TaZnCd2In3 (C2/m, #12), on the lattice of VZnCd2In3 by HSE06 => density of states within about 0.2 eV of the Fermi energy 0.214 states/eV per atom
Fe5Co2Ni5 (C2/m, #12), +2.25% shear strain between [010] and [001] by MACE-MPA-0 (machine-learned potential) => strain-induced change in total energy 2.154 meV per atom, tangential stress 2.685 GPa
NaLuTe2 (P-6m2, #187) by PET-OMAD-S (machine-learned potential) => mean atomic volume 29.4 Å3/atom
MgSiO3 (P21/c), +3% biaxial strain in the (100) plane, other dimensions held by r²SCAN => nearest-neighbor distance averaged over all atoms 1.702 Å, shortest Si–neighbor distance in the first coordination shell 1.597 Å, longest Si bond length in the first coordination shell 1.673 Å
Zr2TiSe3Te3 (P3m1, #156), at 3 GPa by r²SCAN+D3(BJ) => mean atomic volume 24.9 Å3/atom
Ca3SiO (Pnma, #62), +1% biaxial strain in the (010) plane by HSEsol => calculated smallest valence-to-conduction band gap at the same k-point 0.536 eV; vs experimental value: unstrained Ca3SiO (Pnma): band gap 0.87 eV (powder, diffuse reflectance)
Co2B (I4/mcm), +2.4% biaxial strain in the (001) plane by PET-OMat-S (machine-learned potential) => strain-induced change in total energy 12.94 meV per atom, average in-plane normal stress (+ tensile, − compressive) 9.607 GPa
layered perovskite Sr2TiO4, +4.5% uniaxial strain along [110] by GW (G₀W₀@PBEsol) => calculated smallest valence-to-conduction band gap at the same k-point 3.907 eV
CsNa2As (Fm-3m, #225) by PBEsol => calculated density 3.743 g/cc, nearest-neighbor distance averaged over all atoms 3.319 Å, cell length a 7.665 Å, mean bond length between the As site and its 8 nearest neighbours 3.319 Å
CsUCuSe3 (Cmcm), +0.5% biaxial strain in the (100) plane by PBEsol => longest U bond length in the first coordination shell 2.809 Å, relative change in the (100) interplanar spacing -0.179 %
MgGeZnSe3 (P3m1) by TM (remark: doubtful: the cell isn't fully relaxed) => mean atomic volume 20.1 Å3/atom
CsLaSn2O6 (P4/mmm, #123), -0.5% uniaxial strain along [001] by r²SCAN => CBM effective mass 0.21 mₑ
MnFe3Ni3 (R3m, #160) by r²SCAN => density of states within about 0.2 eV of the Fermi energy 0.889 states/eV per atom, spin polarisation of the electronic states near the Fermi level -64.53 %, maximum local spin moment 3.374 Bohr magnetons
YScIn2N4 (R3m, #160), +1% biaxial strain in the (0001) plane by r²SCAN (remark: doubtful) => CBM effective mass 0.24 mₑ
ordered RbSbS0.5Se1.5 (P1, #1) by r²SCAN => cell length a 6.784 Å, unit cell dimension b 6.929 Å, cell length c 7.152 Å, calculated density 3.925 g/cc, nearest-neighbor distance averaged over all atoms 2.752 Å
B6N3As2Sb (Cm, #8) by PBEsol => mean atomic volume 10.0 Å3/atom
Co5Ag3 (Pmm2, #25) by revTPSS => density of states within about 0.2 eV of the Fermi energy 0.915 states/eV per atom, spin polarisation of the electronic states near the Fermi level -67.52 %, maximum local spin moment 1.866 Bohr magnetons
ordered Ta2V3Ge0.5Si0.5 (P-3m1, #164) by PET-OMAD-S (machine-learned potential) => G_VRH 77.71 GPa, polycrystalline Young's modulus (Hill) 205.0 GPa, elastic tensor component C11 276.4 GPa, elastic tensor component C12 135.1 GPa, elastic tensor component C13 138.8 GPa, elastic tensor component C33 327.5 GPa
Na2ScSbSe2S2 (P2/m, #10) by PBEsol => directionally averaged hole effective mass (harmonic mean) 0.335 mₑ
ordered In0.4Ga0.6As0.6Sb0.4 (R3m, #160), +1.5% uniaxial strain along [0001] by optPBE-vdW => calculated Eg 0.00 eV
In3Ga3Sb5As (Pm, #6) by HSE06 => CBM effective mass 0.03 mₑ
TaRuCoPt (Pmmm, #47) by r²SCAN => density of states within about 0.2 eV of the Fermi energy 0.544 states/eV per atom, average electron speed at the Fermi level 4.232 10⁵ m/s
Cs2SnBr4I2 (I4/mmm, #139) by BEEF-vdW => mean atomic volume 44.0 Å3/atom
AlBN2 (Pmma) by rev-vdW-DF2 => CBM effective mass 0.50 mₑ